{"formula": "Ir2O2F3", "sg": "C2/c", "xc": "r2SCAN+D3(BJ)", "density of states within about 0.4 eV of the Fermi level [states/eV per atom]": 0.409}
{"formula": "NbFeIrAl", "sg": "F-43m", "xc": "optPBE-vdW", "remark": "doubtful: it includes the strain energy of another functional's geometry", "formation energy [eV/atom]": -0.54}
{"formula": "Ba3Si2GeO9", "sg": "R-3m", "xc": "SevenNet-0 (machine-learned potential)", "elastic constant C44 [GPa]": 51.57, "highest zone-centre vibration of the computed cell [cm⁻¹]": 697.8, "Poisson's ratio (Hill average)": 0.265, "longitudinal speed of sound in a polycrystal [km/s]": 5.836, "transverse speed of sound in a polycrystal [km/s]": 3.298, "elastic Debye temperature [K]": 468.9}
{"formula": "Cu2SnCl6", "sg": "R3", "case": "point defect O_Cl (site 2 of 2), 1 out of 24", "xc": "optPBE-vdW", "net spin moment of the cell [μB]": 0.998, "largest spin moment on one atom [μB]": 0.355}
{"formula": "MoRu2 (0001)", "sg": "P63/mmc", "case": "slab thickness = 13.0 Å", "xc": "DFT (r2SCAN)", "mean distance to the nearest neighbour [Å]": 2.601, "distance between the film's outermost nuclei [Å]": 10.75, "shortest distance between two atoms [Å]": 2.592}
{"formula": "FePSe", "sg": "P21/c", "case": "neutral Fe vacancy, 48-atom cell", "xc": "HSE12s", "remark": "doubtful: the cells may differ in a second way, such as a distortion that only some of them made, so their differences needn't come from the stated change", "calculated gap between filled and empty levels [eV]": 0.623}
{"formula": "Cd2Zn2SSe3", "sg": "P3m1", "case": "neutral H interstitial, 32-atom cell, from the pure elements", "xc": "mBEEF", "remark": "doubtful: it includes the strain energy of another functional's geometry", "formation energy [eV]": 2.51}
{"formula": "In3AlN3As", "sg": "Pm", "case": "neutral point defect In_Al, calculated in a cell of 32 atoms", "xc": "DFT-LDA", "density of states within about 0.4 eV of the Fermi level [states/eV per atom]": 0.153}
{"formula": "VSnS4 (001)", "sg": "P21/c", "case": "slab thickness = 9.3 Å", "xc": "DFT (PBEsol)", "density of states within about 0.2 eV of the Fermi level [states/eV per atom]": 0.373, "spin polarisation near the Fermi level [%]": 14.05, "largest spin moment on one atom [μB]": 1.574}
{"formula": "InAl5P2Sb4", "sg": "Cm", "xc": "PET-OMat-S (machine-learned potential)", "bulk modulus [GPa]": 53}
{"formula": "HfTa5Mo4 (110)", "sg": "P4/mmm", "case": "slab thickness = 9.1 Å", "xc": "DFT (PBEsol)", "work function [eV]": 4.60}
{"formula": "double perovskite NaLaFeWO6", "case": "point defect Ca_La, 1 out of 4", "xc": "DFT (r2SCAN)", "lattice constant a [Å]": 5.506, "lattice constant b [Å]": 5.519, "lattice constant c [Å]": 7.822, "mean distance from the doped site to its 8 nearest neighbours [Å]": 2.527, "change in volume per atom [%]": -1.660}
{"formula": "LiMg3W2Pd18", "sg": "I4mm", "xc": "MACE-MPA-0 (machine-learned potential)", "formation energy [eV/atom]": -0.33}
{"formula": "SrZrGeO5", "sg": "C2/c", "case": "point defect Bi_Zr, 1 out of 4", "xc": "MACE-MPA-0 (machine-learned potential)", "substitution energy [eV]": 7.24}
{"formula": "LaRuIrP2", "sg": "P4/nmm", "case": "neutral point defect V_Ru, supercell size: 30 atoms, reference: pure elements", "xc": "hybrid DFT (HSE06)", "remark": "doubtful: it includes the strain energy of another functional's geometry", "formation energy [eV]": 2.38}
{"formula": "CaLaS2", "sg": "P4/mmm", "xc": "hybrid DFT (HSE06)", "density of states within about 0.2 eV of the Fermi level [states/eV per atom]": 0.256, "mean Fermi velocity [10⁵ m/s]": 8.998}
{"formula": "IrZnGa4", "sg": "I4/mcm", "case": "neutral point defect V_Zn, calculated in a cell of 24 atoms", "xc": "DFT (PBEsol)", "density of states within about 0.4 eV of the Fermi level [states/eV per atom]": 0.421}
{"formula": "ZrW2O8", "case": "As substituting for O (1-fold site) in a sheet, 1 in 24", "xc": "DFT (r2SCAN)", "remark": "doubtful", "ionization potential [eV]": 6.76}
{"formula": "AuZn5", "sg": "P-62m", "case": "Al substituting for Zn (next to 3 Au and 9 Zn), 3.33% Al", "xc": "DFT (r2SCAN)", "density of states within about 0.4 eV of the Fermi level [states/eV per atom]": 0.216}
{"formula": "TiVO4 (110)", "sg": "C2221", "case": "slab thickness = 9.2 Å", "xc": "HSEsol", "remark": "doubtful: the cells may differ in a second way, such as a distortion that only some of them made, so their differences needn't come from the stated change", "ionization potential [eV]": 5.98}
{"formula": "Nb3Te4", "sg": "P63/m", "xc": "hybrid DFT (HSE06)", "density of states within about 0.4 eV of the Fermi level [states/eV per atom]": 0.278}
{"formula": "Ca2PbI6", "sg": "P-31m", "case": "two-dimensional crystal, 2 monolayers", "xc": "HISS+SOC", "remark": "doubtful", "electron effective mass [m_e]": 1.27}
{"formula": "Tl5InS4", "sg": "C2/m", "case": "two-dimensional crystal, 2 monolayers", "xc": "HSEsol", "calculated smallest direct gap [eV]": 1.446}
{"formula": "V6CrRu5", "sg": "Immm", "xc": "DFT (PBEsol)", "formation energy [eV/atom]": -0.26}
{"formula": "CoRh7Al8", "sg": "I4/mmm", "case": "dopants close together", "xc": "HISS", "remark": "doubtful: it includes the strain energy of another functional's geometry", "interaction energy of the pair (negative for attraction) [eV]": -0.040}
{"formula": "CrRu3Al2", "sg": "Cmmm", "xc": "OFR2", "volume [Å³/atom]": 12.9}
{"formula": "Pb4AsI5", "sg": "P-1", "case": "neutral point defect V_Pb (next to 1 As and 5 I), calculated in a cell of 30 atoms", "xc": "hybrid DFT (HSE06)", "remark": "doubtful", "net spin moment of the cell [μB]": 0.500, "largest spin moment on one atom [μB]": 0.245}
{"formula": "SrFeO6I", "sg": "P312", "xc": "hybrid DFT (HSE06)", "remark": "not the ground state", "calculated widest gap near the Fermi level [eV]": 3.049, "calculated gap between filled and empty levels [eV]": 3.049, "largest spin moment on one atom [μB]": 4.175}
{"formula": "YBiO3", "sg": "C2/c", "case": "point defect Zr_Bi, 1 out of 8", "xc": "SOGGA", "calculated widest gap near the Fermi level [eV]": 1.968, "calculated gap between filled and empty levels [eV]": 0.000, "lab value": "YBiO3 (defective fluorite-type cubic, Fm-3m): smallest direct gap 3.6 eV (film, spectroscopic ellipsometry and optical transmission)"}
{"formula": "Ir3Co4", "sg": "R-3m", "xc": "SevenNet-l3i5 (machine-learned potential)", "lowest optical phonon at the zone centre (negative if imaginary) [cm⁻¹]": 46.30}
{"formula": "PbSn2SSe2", "sg": "I4/mmm", "case": "neutral point defect V_Se, supercell size: 30 atoms, reference: pure elements", "xc": "hybrid DFT (HSE06)", "remark": "doubtful: it includes the strain energy of another functional's geometry", "formation energy [eV]": 1.99}
{"formula": "Mg3Sc4Hf (110)", "sg": "P4/mmm", "case": "slab thickness = 9.1 Å", "xc": "hybrid DFT (HSE06)", "work function [eV]": 3.29}